nevskite (BiSe) in #164 by GFN1-xTB (tight binding) → Voigt–Reuss–Hill shear modulus 19.91 GPa, isotropic Young's modulus in the Voigt–Reuss–Hill (VRH) scheme 53.87 GPa, elastic tensor component C11 96.67 GPa, elastic tensor component C12 46.48 GPa, elastic tensor component C13 50.48 GPa, elastic tensor component C33 68.82 GPa
FeO₆Sr₂Ta in #123 by SevenNet-l3i5 (machine-learned potential) → Voigt–Reuss–Hill shear modulus 87.38 GPa, isotropic Young's modulus in the Voigt–Reuss–Hill (VRH) scheme 219.7 GPa, Hill-averaged Poisson ratio 0.257, aggregate compressional wave velocity V_P 6.438 km/s, aggregate shear-wave velocity V_S 3.681 km/s, Debye temperature from elastic constants 516.8 K
Cd₃HgS₃Se in #156 by SevenNet-0 (machine-learned potential) → Voigt–Reuss–Hill shear modulus 13.65 GPa, isotropic Young's modulus in the Voigt–Reuss–Hill (VRH) scheme 37.44 GPa, elastic tensor component C11 67.24 GPa, elastic tensor component C12 41.54 GPa, elastic tensor component C13 34.98 GPa, elastic tensor component C33 77.86 GPa
C₂N₃Nb₃Zr₂ in #8 by PET-OMAD-S (machine-learned potential) → Voigt–Reuss–Hill shear modulus 142.1 GPa, isotropic Young's modulus in the Voigt–Reuss–Hill (VRH) scheme 360.3 GPa
half-Heusler LiZnAs in F-43m by rSCAN → Voigt–Reuss–Hill shear modulus 46.77 GPa, isotropic Young's modulus in the Voigt–Reuss–Hill (VRH) scheme 111.7 GPa, elastic tensor component C11 115.1 GPa, elastic tensor component C12 33.75 GPa, elastic tensor component C44 51.32 GPa
MoN₂Nb in #164 by MACE-MPA-0 (machine-learned potential) → Voigt–Reuss–Hill shear modulus 176.3 GPa, isotropic Young's modulus in the Voigt–Reuss–Hill (VRH) scheme 458.8 GPa, elastic tensor component C11 599.0 GPa, elastic tensor component C12 274.8 GPa, elastic tensor component C13 221.6 GPa, elastic tensor component C33 848.3 GPa
Mg₃SSe₂ in #119 by optB88-vdW → Voigt–Reuss–Hill shear modulus 17.90 GPa, isotropic Young's modulus in the Voigt–Reuss–Hill (VRH) scheme 47.99 GPa, elastic tensor component C11 79.12 GPa, elastic tensor component C12 27.99 GPa, elastic tensor component C13 43.59 GPa
Ba10InAl10Sn in Pmm2 by MACE-MPA-0 (machine-learned potential) → Voigt–Reuss–Hill shear modulus 18.46 GPa, isotropic Young's modulus in the Voigt–Reuss–Hill (VRH) scheme 45.98 GPa, Hill-averaged Poisson ratio 0.246, aggregate compressional wave velocity V_P 3.554 km/s, aggregate shear-wave velocity V_S 2.064 km/s, Debye temperature from elastic constants 213.2 K
Cu₄Ga₂Hf₃ in #189 by PET-OMAD-S (machine-learned potential) → Voigt–Reuss–Hill shear modulus 64.12 GPa, isotropic Young's modulus in the Voigt–Reuss–Hill (VRH) scheme 165.4 GPa, elastic tensor component C11 201.4 GPa, elastic tensor component C12 84.44 GPa, elastic tensor component C13 104.9 GPa, elastic tensor component C33 187.2 GPa
wurtzite SiGe in P63mc by MACE-MPA-0 (machine-learned potential) → Voigt–Reuss–Hill shear modulus 46.44 GPa, isotropic Young's modulus in the Voigt–Reuss–Hill (VRH) scheme 116.0 GPa, E − E(P6̄m2) 13.23 meV/atom, Hill-averaged Poisson ratio 0.249, empirically estimated Vickers hardness 7.012 GPa, aggregate compressional wave velocity V_P 6.032 km/s
In7AlP3Sb5 in P3m1 by PET-OMat-S (machine-learned potential) → Voigt–Reuss–Hill shear modulus 19.33 GPa, isotropic Young's modulus in the Voigt–Reuss–Hill (VRH) scheme 50.38 GPa, elastic tensor component C11 67.64 GPa, elastic tensor component C12 31.47 GPa, elastic tensor component C13 24.85 GPa, elastic tensor component C33 87.20 GPa
BiMgNa in #129 by PET-OMAD-S (machine-learned potential) → Voigt–Reuss–Hill shear modulus 13.70 GPa, isotropic Young's modulus in the Voigt–Reuss–Hill (VRH) scheme 34.54 GPa, elastic tensor component C11 54.83 GPa, elastic tensor component C12 9.16 GPa, elastic tensor component C13 11.51 GPa, elastic tensor component C33 43.45 GPa
NbO₄Ta in #31 by PET-MAD-S 1.6 (machine-learned potential) → Voigt–Reuss–Hill shear modulus 85.23 GPa, isotropic Young's modulus in the Voigt–Reuss–Hill (VRH) scheme 226.9 GPa, Hill-averaged Poisson ratio 0.331, aggregate compressional wave velocity V_P 6.524 km/s, aggregate shear-wave velocity V_S 3.276 km/s, Debye temperature from elastic constants 480.8 K
GeSSe in P3m1 by PBE+D3 → Voigt–Reuss–Hill shear modulus 19.40 GPa, isotropic Young's modulus in the Voigt–Reuss–Hill (VRH) scheme 49.21 GPa, elastic tensor component C11 118.9 GPa, elastic tensor component C12 41.70 GPa, elastic tensor component C13 12.81 GPa, elastic tensor component C33 29.48 GPa
InAl2AsSb2 in I-4m2 by PET-MAD-S 1.6 (machine-learned potential) → Voigt–Reuss–Hill shear modulus 27.29 GPa, isotropic Young's modulus in the Voigt–Reuss–Hill (VRH) scheme 69.78 GPa, elastic tensor component C11 94.22 GPa, elastic tensor component C12 23.68 GPa, elastic tensor component C13 40.05 GPa, elastic tensor component C33 76.67 GPa
hexagonal CdTe by r2SCAN meta-GGA → Voigt–Reuss–Hill shear modulus 13.68 GPa, isotropic Young's modulus in the Voigt–Reuss–Hill (VRH) scheme 36.84 GPa, elastic tensor component C11 59.27 GPa, elastic tensor component C12 33.12 GPa, elastic tensor component C13 26.68 GPa; vs measured: CdTe (F-43m): shear modulus = 13.9 GPa (polycrystal), Young's modulus = 36.5 GPa (polycrystal, 298 K, hot-pressed Irtran)
trigonal Se in P3121 by optB88-vdW (remark: doubtful: it relaxed to a cell whose proportions differ from the given one's by over 8%) → Voigt–Reuss–Hill shear modulus 17.92 GPa, isotropic Young's modulus in the Voigt–Reuss–Hill (VRH) scheme 45.05 GPa, elastic tensor component C11 40.40 GPa, elastic tensor component C12 13.33 GPa, elastic tensor component C13 29.42 GPa; vs measured: shear modulus = 9.2 GPa (trigonal, isotropic value for single-crystal data), Young's modulus = 24 GPa, C11 = 18.7 GPa (hexagonal, single crystal, 300 K), C12 = 7.1 GPa (hexagonal, single crystal, 300 K), C13 = 26.2 GPa (hexagonal, single crystal, 300 K)
La3Ge2N3O4 in Immm by PET-OMAD-S (machine-learned potential) → Voigt–Reuss–Hill shear modulus 110.9 GPa, isotropic Young's modulus in the Voigt–Reuss–Hill (VRH) scheme 283.2 GPa, Hill-averaged Poisson ratio 0.277, aggregate compressional wave velocity V_P 7.000 km/s, aggregate shear-wave velocity V_S 3.886 km/s, Debye temperature from elastic constants 553.9 K
O₆PbSc₂Sn in #148 by GGA-PBE → Voigt–Reuss–Hill shear modulus 56.50 GPa, isotropic Young's modulus in the Voigt–Reuss–Hill (VRH) scheme 146.9 GPa, elastic tensor component C11 227.0 GPa, elastic tensor component C12 100.8 GPa, elastic tensor component C13 62.82 GPa
Co₂CuNi₂ in #160 by EAM (force field) → Voigt–Reuss–Hill shear modulus 71.83 GPa, isotropic Young's modulus in the Voigt–Reuss–Hill (VRH) scheme 188.1 GPa, elastic tensor component C11 288.6 GPa, elastic tensor component C12 117.1 GPa, elastic tensor component C13 91.34 GPa, elastic tensor component C33 303.9 GPa
alpha-CsPbI3 in Pm-3m by PET-OMAD-S (machine-learned potential) → Voigt–Reuss–Hill shear modulus 6.79 GPa, isotropic Young's modulus in the Voigt–Reuss–Hill (VRH) scheme 17.89 GPa, elastic tensor component C11 42.32 GPa, elastic tensor component C12 3.48 GPa, elastic tensor component C44 2.73 GPa, Hill-averaged Poisson ratio 0.319
In₂Te₅ in #87 by RPBE → Voigt–Reuss–Hill shear modulus 3.73 GPa, isotropic Young's modulus in the Voigt–Reuss–Hill (VRH) scheme 9.50 GPa, elastic tensor component C11 19.47 GPa, elastic tensor component C12 -6.25 GPa, elastic tensor component C13 2.83 GPa
CN₂NbZr₂ in #6 by MACE-MPA-0 (machine-learned potential) → Voigt–Reuss–Hill shear modulus 93.65 GPa, isotropic Young's modulus in the Voigt–Reuss–Hill (VRH) scheme 247.4 GPa
cubic BaO₃Zr in #221, using the SrZrO₃ cell parameters by GGA-PBE → Voigt–Reuss–Hill shear modulus 105.2 GPa, isotropic Young's modulus in the Voigt–Reuss–Hill (VRH) scheme 264.0 GPa, elastic tensor component C11 349.2 GPa, elastic tensor component C12 94.36 GPa, elastic tensor component C44 92.56 GPa; vs measured: unstrained BaO3Zr (Pm-3m): shear modulus = 97.2 GPa (polycrystal, 96% dense, 298 K), Young's modulus = 243 GPa